DFT results

β-MoMgO4 [C2/m, monoclinic], Cd substituting for Mg (site 2 of 2), 1 in 8 | r2SCAN | calculated largest spacing between adjacent energy levels near the Fermi level 4.081 eV | calculated E_gap (HOMO-LUMO) 4.081 eV; vs observed: undoped MoMgO4 (C2/m): band gap 4.97 eV (single crystal, optical absorption edge)
TiBr2 [C2/m, monoclinic], neutral missing Br atom (site 2 of 2), 36-atom cell, Ti-rich | HSE06+D3(BJ) (remark: doubtful: it includes the strain energy of another functional's geometry) | defect formation enthalpy ΔHf -0.4 eV
UCs2I5Br [I4mm, tetragonal] | r2SCAN (remark: doubtful: the gap is so narrow that the bands may be inverted) | electron effective mass m* 2.68 m₀
NbS [P3m1], Ce substituting for Nb, 1 in 18 | PBEsol | unit-cell parameter a 3.289 Å | cell parameter along the c axis 3.316 Å | mean dopant-site bond length (CN = 6) 2.620 Å | lattice volume change on a per-atom basis 2.409 %
Zn6Mg2S7Se [Pm, monoclinic], As substituting for S (site 1 of 7), 1 in 14 | HSE06 (remark: doubtful: it includes the strain energy of another functional's geometry) | ΔE_sub 2.8 eV
GaAl3B2P6 [C2] | LDA | calculated largest spacing between adjacent energy levels near the Fermi level 0.757 eV | calculated E_gap (HOMO-LUMO) 0.757 eV
CrInS3, neutral antisite Cr on the In sublattice in a sheet, 20-atom cell, from the pure elements | r2SCAN+rVV10 | defect formation enthalpy ΔHf -0.4 eV
Mo2Ta3 [I4/mmm, tetragonal], (110) slab, 9.1 Å film | PBEsol | calculated band gap 0.0 eV
Si2C [I-4m2] | r2SCAN | density of states N(E) averaged over approximately EF ± 0.4 eV 0.114 states/eV per atom
C15 Co2Ti [Fd-3m, cubic], Cu substituting for Ti, 1 in 8 | SevenNet-l3i5 (machine-learned potential) | ΔE_sub 1.1 eV
V3ScO6 [R3, rhombohedral] | HSE06 | net magnetization 0.6 μB per atom
Nb2TaSi4Ge2 [P1, triclinic] | PBEsol | calculated band gap 0.0 eV
RhNb [P2_1/m, monoclinic] | r2SCAN | ΔHf -0.5 eV atom⁻¹
CuGd2O4 [I4/mmm, tetragonal] | MACE-MPA-0 (machine-learned potential) | volume 13 A^3/atom; vs observed: volume 12.75 Å³/atom (diffraction)
Pt2Rh [I4/mmm, tetragonal], neutral H interstitial defect, 27-atom cell, Pt-rich | optB88-vdW (remark: doubtful: it includes the strain energy of another functional's geometry) | defect formation enthalpy ΔHf 1.0 eV
AgBa2O4 [I4/mmm, tetragonal], (001) slab, 6.4 Å film | optB86b-vdW (remark: doubtful: the average over energy may be far from the value at the Fermi level itself, and can even change the other way) | density of states N(E) averaged over approximately EF ± 0.2 eV 0.578 states/eV per atom
ilmenite SnZnO3, Au substituting for Zn, 1 in 8 | r2SCAN | total spin moment per cell 1 μ_B | maximum local spin moment 0.546 μ_B
In2LiSr3 [P2/m, monoclinic] | PBEsol | bulk modulus B 25 GPa
Ni5Rh4 [I4/mmm, tetragonal], (100) slab, 3.9 Å film | HSE06 | net magnetization 1.2 μB per atom
Hf6CN2 [P-31m, trigonal], neutral C self-interstitial, 27-atom cell, from the pure elements | PBEsol | defect formation enthalpy ΔHf -2.0 eV
CuPdHf2 [P4/mmm, tetragonal], (110) slab, 6.9 Å film | HISS | calculated band gap 0.0 eV
alpha-MoB2, Cu substituting for Mo, 12.5% Cu | WC | density of states N(E) averaged over approximately EF ± 0.4 eV 0.453 states/eV per atom
CdZn4Te5 [Cm], neutral Te vacancy (site 2 of 5), 30-atom cell, from the pure elements | PBEsol | defect formation enthalpy ΔHf 2.4 eV
GaAl2B3N6 [P31m, trigonal] | LAK | volume 8 A^3/atom